{"formula": "trigonal Cr1 Mo2 N4 Ti1", "sg": "P3̄m1", "xc": "DFT (PBEsol)", "average DOS within approximately ±0.2 eV of the Fermi level [states/eV per atom]": 0.428, "Hill-averaged shear modulus GH [GPa]": 228.6, "VRH-averaged elastic modulus E [GPa]": 563.9, "elastic stiffness constant C11 [GPa]": 614.8, "elastic stiffness constant C12 [GPa]": 198.9, "elastic stiffness constant C13 [GPa]": 195.2}
{"formula": "orthorhombic Ag1 Au1 Zr2", "sg": "Pmma", "xc": "DFT (PBEsol)", "average DOS within approximately ±0.2 eV of the Fermi level [states/eV per atom]": 0.548}
{"formula": "tetragonal Eu1 O6 Sr1 Ti2", "sg": "I4̄2m", "case": "at p = 2 GPa", "xc": "DFT (r2SCAN)", "average DOS within approximately ±0.2 eV of the Fermi level [states/eV per atom]": 0.702, "spin polarization ratio near the Fermi energy [%]": 83.02, "largest atomic spin magnetic moment [μB]": 6.379}
{"formula": "SnGePb6", "sg": "Pmm2", "xc": "OFR2", "average DOS within approximately ±0.2 eV of the Fermi level [states/eV per atom]": 0.273}
{"formula": "rhombohedral Au1 Co2 Sn4", "sg": "R3̄m", "case": "at p = 5 GPa", "xc": "DFT-LDA", "average DOS within approximately ±0.2 eV of the Fermi level [states/eV per atom]": 0.488}
{"formula": "trigonal As2 Au2 Ba1 Cd1", "sg": "P3̄m1", "xc": "hybrid DFT (HSE06)", "average DOS within approximately ±0.2 eV of the Fermi level [states/eV per atom]": 0.121}
{"formula": "cubic Fe3 Nb1", "sg": "Pm3̄m", "case": "in the VFe₃ lattice", "xc": "r2SCAN+SOC", "average DOS within approximately ±0.2 eV of the Fermi level [states/eV per atom]": 0.750, "largest atomic spin magnetic moment [μB]": 1.186, "magnitude of the largest atomic orbital magnetic moment [μB]": 0.033}
{"formula": "tetragonal Hf2 In1 V1", "sg": "P4/mmm", "xc": "DFT (PBEsol)", "average DOS within approximately ±0.2 eV of the Fermi level [states/eV per atom]": 1.041, "⟨vF⟩ [10⁵ m/s]": 2.872}
{"formula": "LaCuGe", "sg": "P-6m2", "case": "+1.5% biaxial strain in the (0001) plane", "xc": "vdW-DF3-opt1", "average DOS within approximately ±0.2 eV of the Fermi level [states/eV per atom]": 0.617, "⟨vF⟩ [10⁵ m/s]": 2.834, "E_strain [meV per atom]": 4.738, "mean biaxial stress (tension positive) [GPa]": 2.662}
{"formula": "monoclinic S2 Se1 Te1 Ti2", "sg": "Pm", "xc": "hybrid DFT (HSE06)", "average DOS within approximately ±0.2 eV of the Fermi level [states/eV per atom]": 0.257}
{"formula": "rhombohedral Al3 Se4", "sg": "R3̄m", "xc": "optB88-vdW", "average DOS within approximately ±0.2 eV of the Fermi level [states/eV per atom]": 0.174}
{"formula": "tetragonal Co1 Mn3", "sg": "P4/nmm", "xc": "DFT-LDA", "average DOS within approximately ±0.2 eV of the Fermi level [states/eV per atom]": 1.374}
{"formula": "orthorhombic Re3 Ta1 Ti1", "sg": "Fmm2", "case": "at p = 20 GPa", "xc": "WC", "average DOS within approximately ±0.2 eV of the Fermi level [states/eV per atom]": 0.604}
{"formula": "TaCo3", "sg": "I4/mmm", "xc": "DFT (r2SCAN)", "average DOS within approximately ±0.2 eV of the Fermi level [states/eV per atom]": 1.029, "structural energy difference relative to the R3̄m form [meV per atom]": 61.84}
{"formula": "Zr3S3Se2Te", "sg": "P3m1", "case": "+0.8% biaxial strain in the (0001) plane", "xc": "HSE06+D3(BJ)", "average DOS within approximately ±0.2 eV of the Fermi level [states/eV per atom]": 0.132}
{"formula": "hexagonal Ga1 Ni1 V1", "sg": "P6₃/mmc", "xc": "DFT-LDA", "average DOS within approximately ±0.2 eV of the Fermi level [states/eV per atom]": 0.949}
{"formula": "Sc3CoAg2", "sg": "P4/mmm", "case": "+2.25% biaxial strain in the (001) plane", "xc": "MS0", "average DOS within approximately ±0.2 eV of the Fermi level [states/eV per atom]": 0.635, "spin polarization ratio near the Fermi energy [%]": 10.02, "largest atomic spin magnetic moment [μB]": 1.398}
{"formula": "tetragonal Pt1 Zn8", "sg": "I4/mmm", "case": "(001) biaxial strain, ε = +2%", "xc": "DFT (PBEsol)", "average DOS within approximately ±0.2 eV of the Fermi level [states/eV per atom]": 0.265, "mean biaxial stress (tension positive) [GPa]": 2.269}
{"formula": "hexagonal N1 W3", "sg": "P6₃22", "xc": "DFT (r2SCAN)", "average DOS within approximately ±0.2 eV of the Fermi level [states/eV per atom]": 0.482}
{"formula": "D03 Mn₃Si", "case": "(001) biaxial strain, ε = -0.5%", "xc": "DFT (r2SCAN)", "average DOS within approximately ±0.2 eV of the Fermi level [states/eV per atom]": 0.583, "⟨vF⟩ [10⁵ m/s]": 2.546, "spin polarization ratio near the Fermi energy [%]": 58.95, "largest atomic spin magnetic moment [μB]": 2.842, "expt.": "unstrained Mn3Si (Fm-3m): ordered moment = 0.19 μB (single crystal, for Mn, single-crystal neutron diffraction)"}
{"formula": "tetragonal Pd5 Pt4", "sg": "I4/mmm", "case": "at p = 4 GPa", "xc": "mTASK", "average DOS within approximately ±0.2 eV of the Fermi level [states/eV per atom]": 1.248}
{"formula": "Mg5NiIn", "sg": "P4/mmm", "case": "+0.75% biaxial strain in the (001) plane", "xc": "DFT (PBEsol)", "average DOS within approximately ±0.2 eV of the Fermi level [states/eV per atom]": 0.398, "mean biaxial stress (tension positive) [GPa]": 0.433}
{"formula": "RhPd", "sg": "I41/amd", "case": "+3% uniaxial strain along [001]", "xc": "DFT (PBEsol)", "average DOS within approximately ±0.2 eV of the Fermi level [states/eV per atom]": 1.755, "⟨vF⟩ [10⁵ m/s]": 3.049, "E_strain [meV per atom]": 8.587, "uniaxial stress (+ tensile, − compressive) [GPa]": 6.545}
{"formula": "tetragonal Nb1 Sn2 Ta1 Y2", "sg": "P4̄m2", "case": "[110]–[001] shear strain: +1.5%", "xc": "DFT (PBEsol)", "average DOS within approximately ±0.2 eV of the Fermi level [states/eV per atom]": 1.042, "E_strain [meV per atom]": 0.825, "shear stress τ [GPa]": 0.763}